Calculations on orthorhombic MgTiO3 (Cmcm, #63) with DFT (r2SCAN) yield a volume of 9.7 Å³/atom. When MgTiO3 (R-3) is measured, the volume is 10.26 Å³/atom (diffraction).
With DFT-LDA, we obtain for rhombohedral WTeO6 (R-3, #148) a volume of 11.9 Å³/atom.
Calculations on trigonal Ca2NH (P-3m1, #164) with DFT (PBEsol) yield a volume of 15.7 Å³/atom. Experiment gives Ca2NH (Fd-3m) a volume of 16.28 Å³/atom (293 K, diffraction).
With WC, we obtain for trigonal Ga2AlN2As (P3m1, #156) (under 6 GPa pressure) a volume of 13.9 Å³/atom.
With DFT (r2SCAN), we obtain for stannite Cu2HgGeTe4 (I-42m) a volume of 28.7 Å³/atom.
Calculations on orthorhombic TiCuZnGe (Pmmm, #47) with DFT (r2SCAN) yield a volume of 14.1 Å³/atom.
With DFT (r2SCAN), we obtain for tetragonal Cd2HgZnSe4 (P-4m2, #115) a volume of 27.4 Å³/atom.
Calculations on CrMo3Ru2 (R-3m) (-2.4% biaxial strain in the (11-20) plane) with r2SCAN+SOC yield a volume of 14.2 Å³/atom.
Calculations on L12 TaCo3 (Pm-3m, #221) (+2.4% (111) biaxial strain) with DFT-LDA yield a volume of 11.7 Å³/atom. In the lab, unstrained TaCo3 (Pm-3m) shows a volume of 12.36 Å³/atom (diffraction).
Calculations on orthorhombic Al3GaPSb3 (Amm2, #38) with DFT (PBEsol) yield a volume of 26.7 Å³/atom.
With DFT (PBEsol), we obtain for monoclinic SnGeS4 (P2_1, #4) a volume of 25.8 Å³/atom.
With MACE-MPA-0 (machine-learned potential), we obtain for monoclinic Mg4ZnS2TeSe2 (Cm, #8) a volume of 26.2 Å³/atom.
With r2SCAN+SOC, we obtain for orthorhombic Mo3Rh5 (Amm2, #38) a volume of 14.2 Å³/atom.
Calculations on tetragonal TaSiSb (P4/nmm, #129) with DFT (PBEsol) yield a volume of 17.9 Å³/atom.
Calculations on zinc-blende HgSe (F-43m) (-2% biaxial strain in the (110) plane) with DFT (r2SCAN) yield a volume of 29.0 Å³/atom. In experiments on unstrained HgSe (F-43m), the volume is 28.15 Å³/atom (diffraction).
Calculations on monoclinic Ti4MoWC4 (Pm, #6) (+0.75% (001) biaxial strain) with PET-MAD-S 1.6 (machine-learned potential) yield a volume of 11.7 Å³/atom.